First-principles data

hybrid DFT (HSE06) predicts that AgAlO$_2$ (R$\bar{3}$m) (in the AgGaO$_2$ lattice) has a calculated band gap of 2.61 eV. As measured, unstrained AgAlO2 (3-layer polytype, R-3m) has a band gap of 3.2 eV (powder, diffuse reflectance).

DFT-LDA gives Sc2Ni6B (Fm-3m) (+2.4% uniaxial strain along [110]) a calculated band gap of 0.00 eV.

hybrid DFT (HSE06) gives MgBeZn$_2$S$_4$ (I$\bar{4}$2m) a calculated band gap of 4.15 eV.

DFT-LDA gives MgMnTeO$_6$ (P312) (remark: not the ground state) a calculated band gap of 0.86 eV.

hybrid DFT (HSE06) gives InAl$_5$B$_2$N$_8$ (P3m1) a calculated band gap of 2.19 eV.

DFT-LDA gives cubic double perovskite Ba$_2$YNbO$_6$ (+2.4% biaxial strain in (001), no Poisson relaxation) a calculated band gap of 2.84 eV. In experiments on unstrained Ba2YNbO6 (Fm-3m), the band gap is 3.8 eV (powder, diffuse reflectance).

HSE12s gives P (R$\bar{3}$m) (C2/m symmetry prior to optimization) a calculated band gap of 0.00 eV. When P (black phosphorus (orthorhombic, layered), Cmce) is measured, the band gap is 0.26 eV (77 K, scanning tunnelling spectroscopy).

PBE0 gives BaIn$_4$O$_7$ (Pmmn) a calculated band gap of 3.42 eV.

r2SCAN+D3(BJ) gives VSnTaS$_6$ (Cm) a calculated band gap of 0.00 eV.

hybrid DFT (HSE06) gives Co$_6$PtGe$_4$ (P3m1) (under biaxial strain of -1.5% in the (0001) plane) a calculated band gap of 0.00 eV.

B1WC gives C3H20N4S10 (Fmm2) a calculated band gap of 2.54 eV.

hybrid DFT (HSE06) gives CsGeTaS$_5$ (P$\bar{1}$) (under biaxial strain of +2.4% in the (001) plane) a calculated band gap of 2.01 eV. In the lab, unstrained CsGeTaS5 (triclinic) shows a band gap of 1.99 eV.

HLE16 gives MgZnTe$_2$ (Pmn2$_1$) (+1% strain applied along the [100] axis) a calculated band gap of 2.53 eV.

hybrid DFT (HSE06) predicts that NaAlO2 (P63/mmc) (on the lattice of AgAlO2) has a calculated band gap of 3.21 eV.

DFT (r2SCAN) predicts that Ni3PtAg5 (Imm2) (spins ferromagnetic) has a calculated band gap of 0.00 eV.

hybrid DFT (HSE06) gives Cu$_2$ZnSnS$_4$ (P$\bar{4}$2m) a calculated band gap of 1.03 eV.